DFT results

We ran DFT (r2SCAN) on monoclinic Mo-W-Ru-Co compound Mo₂WRu₄Co [C2/m] and found that its shortest bond length from Ru to its first coordination sphere is 2.687 angstrom and its maximum distance from Ru to its first-shell neighbors is 2.720 angstrom.

We ran LAK on orthorhombic Hf-Ta-Al compound Hf₂Ta₃Al₆ [Cmmm] (remark: doubtful: it includes the strain energy of another functional's geometry) and found that its E_f is -0.29 eV/atom.

When monoclinic MoTiSSe₃ [Pm] (on the lattice of HfTiSSe3) is calculated with rev-vdW-DF2, the near-Fermi-level density of states (DOS, window half-width ≈ 0.2 eV) is 0.773 states/eV per atom, the spin polarisation of the electronic states near the Fermi level is -1.38 % and the largest single-site spin moment (m_max) is 0.404 μ_B.

We ran MACE-MPA-0 (machine-learned potential) on triclinic Mg-Zn-Al compound Mg₂ZnAl [P1] and found that its mean atomic volume is 19.0 Å³/atom.

When TaSi3C2Ge2 [P-4m2] is calculated with DFT (r2SCAN), the near-Fermi-level density of states (DOS, window half-width ≈ 0.2 eV) is 0.319 states/eV per atom.

When trigonal BaLa₂Se₃ (barium lanthanum selenide) [P3̄m1] is calculated with DFT (r2SCAN), the theoretical band gap is 0.00 eV.

We ran hybrid DFT (HSE06) on delta-vanadyl phosphate and found that its conduction-band effective mass is 2.77 mₑ.

When monoclinic Ba₂BiTaO₆ (barium bismuth tantalum oxide) [C2/m] (-4.5% uniaxial strain along [010]) is calculated with DFT (r2SCAN), the mean atomic volume is 15.5 Å³/atom.

We ran hybrid DFT (HSE06) on blue gold (AuIn₂) (remark: doubtful: the k-mesh, or the interpolation on it, may be too coarse) and found that its near-Fermi-level density of states (DOS, window half-width ≈ 0.2 eV) is 0.305 states/eV per atom and its average band velocity magnitude at EF is 13.85 10⁵ m/s.

We ran hybrid DFT (HSE06) on cubic NaAg₃HfTe₄ (sodium silver hafnium telluride) [P4̄3m] (+1.6% uniaxial strain along [001]) and found that its mean atomic volume is 33.3 Å³/atom.

When C2H5O3Re [P21/c] (at 4.5 GPa) is calculated with HSE06+D3, the cell length a is 6.031 angstrom, the unit-cell edge length b is 4.660 angstrom, the length of lattice vector c is 14.77 angstrom, the ρ is 4.383 g/cm^3, the average nearest-neighbor distance ⟨dNN⟩ is 1.311 angstrom and the shortest bond length from O to its first coordination sphere is 1.702 angstrom. In the lab, C2H5O3Re (P21/c) shows a = 6.421 Å (single crystal, 150 K, single-crystal X-ray diffraction, on the paper's own axes).

We ran RPA@r²SCAN on cubic perovskite CaNbO3 [Pm-3m] and found that its E_f is -2.88 eV/atom.

We ran r²SCAN+D3(BJ) on triclinic C₂H₇ClN₄O₄Te [P1̄] and found that its mean atomic volume is 11.4 Å³/atom.

When tetragonal Fe-Au compound Fe₃Au₂ [P4/mmm] (on the lattice of Fe3Ni2) is calculated with DFT-PBEsol, the net spin moment is 1.10 μ_B/atom.

When cubic Mo-Pd compound MoPd₁₂ [Im3̄] is calculated with PET-OMat-S (machine-learned potential), the polycrystalline P-wave velocity is 4.414 km/s, the aggregate shear-wave velocity VS is 2.041 km/s and the Debye temperature ΘD from the average sound velocity is 272.6 K.

When tetragonal Nb-Pt compound NbPt [P4/nmm] (on the lattice of NbCu) is calculated with hybrid DFT (HSE06) (remark: doubtful), the average band velocity magnitude at EF is 6.750 10⁵ m/s.